DFT results

r2SCAN meta-GGA run on ZnGeF4 (I-4, #82) finished: average volume per atom = 14.6 Å^3/atom
r2SCAN+rVV10 run on TbInZrS5 (C2/m) finished: average volume per atom = 21.8 Å^3/atom
r2SCAN+U+rVV10 run on nickel zirconium tin oxide NiZrSnO6 (P321, #150) finished: average volume per atom = 10.9 Å^3/atom
r2SCAN+U run on MnSn(PO4)2 (P21/m, #11) finished: average volume per atom = 12.3 Å^3/atom
r2SCAN meta-GGA run on BaFe12O19 (P63mc) finished: average volume per atom = 10.8 Å^3/atom [measured: BaFe12O19 (P63/mmc): volume = 10.55 Å³/atom (diffraction)]
r2SCAN+U run on strontium cobalt oxide SrCo3O6 (C2, #5) finished: average volume per atom = 11.9 Å^3/atom
HSE06 hybrid DFT run on BeGaAsTe (R3m, #160) finished: average volume per atom = 22.7 Å^3/atom
r2SCAN meta-GGA run on aluminum carbide Al2C (P21/c, #14) finished: average volume per atom = 12.9 Å^3/atom